First-principles data

AgZnBiS₄ (space group No. 82), at a pressure of 0.5 GPa
functional: PBE
theoretical band gap: 0.00 eV

chalcopyrite CuGaSe₂, uniaxially strained by +3% along [110]
functional: PBE0
theoretical band gap: 1.94 eV
lab value: unstrained CuGaSe2 (I-42d): band gap = 1.6 eV

YScInN3 (space group I4mm), +1% biaxial strain in the (100) plane
functional: HSE03
theoretical band gap: 1.49 eV

LiVF3 (space group R-3)
functional: PBE
theoretical band gap: 2.20 eV

InGaN₂ (space group No. 156)
functional: GW (G0W0 from PBE)
theoretical band gap: 0.72 eV
lab value: In0.5Ga0.5N (alloy, wurtzite, P63mc): band gap = 1.75 eV (film, 295 K, optical absorption)

cubic perovskite CsPbBr₃
functional: GW (G0W0 from LDA)
theoretical band gap: 2.48 eV

CuPt-ordered Ga₂PAs, constrained to the Al₂PAs lattice
functional: r²SCAN0
theoretical band gap: 2.69 eV
lab value: unstrained Ga2PAs (alloy, F-43m): band gap = 2.0 eV (300 K)

Co₂Pd (space group No. 71), (001) biaxial strain, ε = -3%
functional: PBEsol
theoretical band gap: 0.00 eV